Relaxed structures from a DFT study of S on O's site in Nb2O5 (C2/c)

They can include metastable forms and reference structures, such as a clean host or a free molecule. Learned potentials proposed many of the starting structures, and made any amorphous part.

A periodic cell (Nb20O49S, charge +1, atomic moments summing to 0.9 μB), relaxed in r2SCAN with forces of up to 0.12 eV/Å left:
70
Lattice="6.3972 -7.3394 0.0298 -7.8231 -2.4465 5.3619 -4.9713 -7.3394 -5.4214" pbc="T T T"
Nb -0.711 -13.52 -4.073
Nb -3.599 -11.094 -4.084
O -5.312 -6.904 -4.085
Nb -3.552 -6.157 -4.063
O -1.746 -15.056 -3.402
O -1.725 -10.134 -3.431
O 2.149 -11.909 -2.906
O -4.236 -9.54 -2.909
O -0.706 -12.483 -2.585
O -7.125 -10.086 -2.567
O -0.714 -7.578 -2.516
O -3.206 -11.87 -2.038
O 3.198 -9.344 -2.045
O -3.246 -6.973 -2.03
Nb -1.437 -10.833 -1.543
O -6.053 -7.833 -1.457
Nb -4.222 -13.411 -1.379
Nb 2.163 -10.846 -1.424
O 0.337 -10.138 -1.447
Nb -7.836 -8.538 -1.418
Nb -4.27 -8.522 -1.398
O -5.993 -12.661 -1.341
Nb 2.099 -6.152 -1.275
Nb -1.443 -6.062 -1.345
O 0.338 -5.346 -1.282
O -2.403 -14.291 -0.707
O -8.821 -11.855 -0.699
O -2.445 -9.457 -0.672
O 3.949 -6.994 -0.664
O -2.605 -4.589 -0.692
S -5.643 -5.217 -0.27
O -4.919 -14.924 -0.189
O -4.984 -10.032 -0.24
O 1.405 -7.665 -0.179
O 1.415 -2.729 -0.163
O -0.853 -12.081 0.004
O -7.803 -9.488 0.149
O -1.437 -2.23 0.127
O -7.769 -14.399 0.185
O -1.425 -7.073 0.177
O -3.816 -12.489 0.614
O -3.941 -7.717 0.638
O -3.968 -2.821 0.65
O -10.323 -10.133 0.663
O 2.444 -5.279 0.726
O -6.713 -11.743 1.315
Nb -8.494 -10.998 1.3
Nb -4.929 -11.003 1.298
Nb -8.54 -6.197 1.299
O -0.4 -4.467 1.322
Nb -2.204 -3.756 1.338
O -0.348 -9.372 1.37
Nb -2.101 -8.583 1.364
Nb 1.426 -8.635 1.39
O -6.804 -6.992 1.471
Nb -4.971 -6.412 1.625
O -3.152 -10.096 1.985
O -9.562 -7.671 2.003
O -3.193 -5.278 2.03
O -5.664 -9.463 2.475
O 0.707 -7.067 2.512
O -5.695 -4.686 2.58
O -8.501 -5.086 2.757
O -2.135 -7.579 2.885
O -4.654 -2.09 3.362
O -4.643 -7.003 3.552
Nb -2.806 -10.961 4.038
O -1.043 -10.202 4.074
Nb -2.799 -6.048 4.101
Nb -5.677 -3.641 4.053
